First-principles data

Calculations on the (110) surface of tetragonal PbSn2SSe2 (I4/mmm, tetragonal) (film thickness 14.8 Å) with HSE06 hybrid DFT yield an EA of 3.57 eV.
With WC, we obtain for the (010) surface of SnSeTe (Pnma) (6.0 Å film) (remark: doubtful: it includes the strain energy of another functional's geometry) a surface energy σ of 0.40 J/m^2.
Calculations on trigonal Fe2Co2PtNi (P-3m1, trigonal) with DFT (PBEsol) yield a density of states within about 0.2 eV of the Fermi energy of 0.577 states/eV per atom, a spin polarisation of the electronic states near the Fermi level of -44.24 % and a largest on-site spin moment of 2.742 μB.
With rVV10, we obtain for a 2D sheet of tetragonal UNI (P4/nmm, tetragonal) (2L) a magnetic moment of 0.67 Bohr magnetons per atom.
With HSE06 hybrid DFT, we obtain for tetragonal EuIr2Si2 (I4/mmm, tetragonal) a calculated band-gap energy of 0.00 eV. In the lab, it shows a band gap of 0 eV (a metal, no gap).
Calculations on neutral vanadium on the W site (site 1 of 2) in trigonal W2MoVTe8 (P3m1, trigonal) (periodic cell with 36 atoms) with HSE06 hybrid DFT (remark: doubtful: the moment doesn't fit the electron count, so bands are partly filled on this k-mesh) yield a calculated ε(lowest unoccupied) − ε(highest occupied) of 0.000 eV, a total spin magnetic moment of the cell of 3.5 μB and a largest on-site spin moment of 1.460 μB.
With DFT (PBEsol), we obtain for the (0001) surface of VSn2 (P6422) (7.3 Å film) a surface energy σ of 1.07 J/m^2.
With DFT (PBEsol), we obtain for the (100) surface of tetragonal LaPd2SbP (P4/nmm, tetragonal) (film thickness 8.9 Å) a surface energy σ of 1.05 J/m^2.
Calculations on a Mg-for-Zn substitution (site 1 of 2) in tetragonal Au8AgZn5 (I-4, tetragonal) (on 1 of 10 sublattice sites) with DFT-LDA yield a density of states within about 0.4 eV of the Fermi energy of 0.275 states/eV per atom.
Calculations on a Bi-for-Ge substitution (site 1 of 2) in trigonal Pd2Ge (P31m, trigonal) (on 1 of 9 sublattice sites) with DFT (PBEsol) (remark: doubtful: it relaxed to a cell whose proportions differ from the given one's by over 8%) yield a substitution energy E_sub of 1.91 eV.
Calculations on the (100) surface of orthorhombic YB (Cmcm, orthorhombic) (film thickness 7.0 Å) with r2SCAN meta-GGA yield a surface energy σ of 1.72 J/m^2.
With MACE-MPA-0+D3(BJ) (machine-learned potential), we obtain for monoclinic In2AlGaSe3Te (Pm, monoclinic) a Voigt–Reuss–Hill shear modulus of 13.13 GPa, a Young's modulus E in the Hill approximation of 32.71 GPa, a maximum zone-centre phonon frequency ω_max of the modelled cell of 321.5 cm⁻¹, a mixing enthalpy with respect to Pm In2Ga2Se3Te and Pm In2Al2Se3Te of -0.987 meV atom⁻¹ and a Poisson's ratio (Hill) of 0.245.